Task: estimate the rVV10 result for triclinic Br3 Cl1 Ni2 [#1].
Answer: volume 23.4 Å³ per atom

Q: What does GGA-PBEsol give for monoclinic Ni1 Si2 Ta2 [#12]?
A: The bulk modulus is 231 GPa.

Task: estimate the TASK result for Pb3SSe2 [P21/m].
Answer: calculated smallest direct gap 1.439 eV

Task: estimate the SG4 result for the orthorhombic Ge2 Hf1 O8 Sn1 (010) surface [#44] (9.9 Å thick).
Answer: ionization potential 6.90 eV

Task: estimate the HSE result for monoclinic In3 Mg8 [#12].
Answer: density of states within about 0.4 eV of the Fermi level 0.338 states/eV per atom

Task: estimate the r²SCAN result for orthorhombic Cs1 Sc1 Se5 U1 [#63].
Answer: density of states within about 0.4 eV of the Fermi level 0.205 states/eV per atom, spin polarisation near the Fermi level 99.42 % and largest spin moment on one atom 1.988 μB

Task: estimate the r²SCAN result for an Al-for-Fe substitution (Al_Fe) in a sheet of Fe2 Ga2 S5 (substituted fraction x = 1/8) (remark: not the ground state).
Answer: lattice constant a 3.641 Å, height between the outermost atoms 11.84 Å, mean distance from the doped site to its 7 nearest neighbours 2.525 Å and change in area per atom 7.067 %

Task: estimate the HSE result for Ga substituting for Sn in MgTl2SnS4 [I-42m] (1 in 4).
Answer: calculated widest gap near the Fermi level 1.298 eV and calculated gap between filled and empty levels 0.000 eV

Q: What does r²SCAN give for monoclinic Au1 Sn2 [#15]?
A: The energy of formation is -0.02 eV per atom.
As measured, Au1 Sn2 (Pbca) has a formation enthalpy of -42.5 kJ/mol (by solution calorimetry).

Task: estimate the r²SCAN result for Cd2HgO3 [R-3m].
Answer: energy of formation -0.98 eV per atom

Task: estimate the r²SCAN result for the orthorhombic Ca6 Sn1 Zn5 (100) surface [#71] (7.7 Å thick).
Answer: density of states within about 0.2 eV of the Fermi level 0.709 states/eV per atom

Task: estimate the PET-OMAD-S (machine-learned potential) result for a Mg-for-Ca substitution (Mg_Ca) in tetragonal Ca2 In9 La1 [#123] (substituted fraction x = 1/4).
Answer: substitution energy 1.38 eV

Q: What does GGA-PBEsol give for a Fe-for-Ir substitution (Fe_Ir) in cubic Co1 Ga2 Ir1 [#225] (substituted fraction x = 1/8) (remark: doubtful: the cells may be in different spin or electronic states, so their differences needn't come from the stated change)?
A: The density of states within about 0.4 eV of the Fermi level is 0.472 states/eV per atom, the spin polarisation near the Fermi level is 7.24 %, the net spin moment of the cell is 0.978 μB and the largest spin moment on one atom is 0.472 μB.

Task: estimate the MACE-MPA-0 (machine-learned potential) result for the trigonal As2 Au2 Ba1 Ca1 (11-20) surface [#164] (11.1 Å thick).
Answer: surface energy 0.68 J/m²

Task: estimate the r²SCAN result for tetragonal Ni2 Pt1 Zr5 [#115].
Answer: density 8.767 g/cm³, mean distance to the nearest neighbour 2.677 Å, lattice constant a 5.262 Å, lattice constant c 5.258 Å, mean distance from Pt to its 2 nearest neighbours 2.629 Å and mean distance from Ni to its 2 nearest neighbours 2.854 Å

Task: estimate the HSE result for a neutral Rh-on-Au antisite defect (Rh_Au) (next to 5 Au and 5 Hf) in tetragonal Au3 Hf2 Rh1 [#99] (24-atom host supercell).
Answer: density of states within about 0.4 eV of the Fermi level 0.288 states/eV per atom

Task: estimate the r2SCAN+D3(BJ) result for a free-standing 2D crystal of monoclinic B2 O6 U1 [#5] (1L).
Answer: ionization potential 8.25 eV

Task: estimate the MS0 result for a neutral Fe vacancy (site 2 of 4) in Ti3Fe8Al [R3m] (36-atom cell) (remark: doubtful).
Answer: spin polarisation near the Fermi level -1.50 %, net spin moment of the cell 31.02 μB and largest spin moment on one atom 1.912 μB

Q: What does r²SCAN give for a Co-for-Bi substitution (Co_Bi) in eulytite (Bi4Si3O12) (substituted fraction x = 1/8)?
A: The net spin moment of the cell is 4 μB and the largest spin moment on one atom is 2.895 μB.

Task: estimate the r²SCAN result for a (11-20)-oriented film of As1 Hg1 P1 (~9 Å thick, indexed on the ordered crystal's axes, outermost P replaced by Sb).
Answer: calculated band gap 0.27 eV

Task: estimate the r²SCAN result for the (001) surface of SrMg2Rh [Cmcm] (16.0 Å film).
Answer: surface energy 0.77 J/m²

Task: estimate the r2SCAN0 result for Ag substituting for Sn in SrSnO3 [Imma] (12.5% Ag) (remark: doubtful).
Answer: calculated widest gap near the Fermi level 2.317 eV
Experimentally, undoped SrSnO3 (perovskite, Pnma) has an optical gap of 4.06 eV.

Q: What does MS-B86bl give for the (110) surface of TiPd2In [Fm-3m] (6.7 Å film) (remark: doubtful: it includes the strain energy of another functional's geometry)?
A: The surface energy is 1.36 J/m².

Q: What does rev-vdW-DF2 give for the (100) surface of ZrPd2Cu [Pmmn] (4.6 Å film)?
A: The density of states within about 0.2 eV of the Fermi level is 0.497 states/eV per atom.

Task: estimate the DFT-LDA result for the monoclinic Ag1 In1 Ti1 (100) surface [#12] (14.3 Å thick).
Answer: density of states within about 0.2 eV of the Fermi level 1.034 states/eV per atom, spin polarisation near the Fermi level -4.27 % and largest spin moment on one atom 0.251 μB

Q: What does HSE give for orthorhombic Co1 Cr1 Hf1 [#38]?
A: The density of states within about 0.4 eV of the Fermi level is 0.584 states/eV per atom.

Task: estimate the optB88-vdW result for the trigonal Au2 Ba1 Mg1 Zn2 (10-10) surface [#164] (15.6 Å thick) (remark: doubtful: it includes the strain energy of another functional's geometry).
Answer: surface energy 1.31 J/m²

Q: What does r²SCAN give for a neutral Sb-on-Pt antisite defect (Sb_Pt) in tetragonal Mg1 Pd1 Pt4 Sb1 [#123] (28-atom host supercell)?
A: The mean outward shift of the defect site's first shell of neighbours is 0.052 Å and the largest shift of a host atom is 0.170 Å.

Q: What does HLE17 give for CrSCl [Pmmn]?
A: The net moment is 1.00 μB per atom.

Q: What does GGA-PBEsol give for a neutral interstitial H atom (H_i) in tetragonal Hg1 Se4 Si1 Tl2 [#121] (32 atoms per supercell, pure elements as reference)?
A: The defect formation energy is 1.01 eV.

Q: What does GGA-PBEsol give for a Te-for-S substitution (Te_S) (next to 2 Cu and 1 V) in orthorhombic Cu2 Rb1 S4 V1 [#40] (substituted fraction x = 1/16)?
A: The substitution energy is 1.03 eV.

Task: estimate the r2SCAN+SOC result for the (010) surface of Ba2Ir2BGe2 [C2/m] (4.3 Å film) (remark: doubtful: it includes the strain energy of another functional's geometry).
Answer: surface energy 1.06 J/m²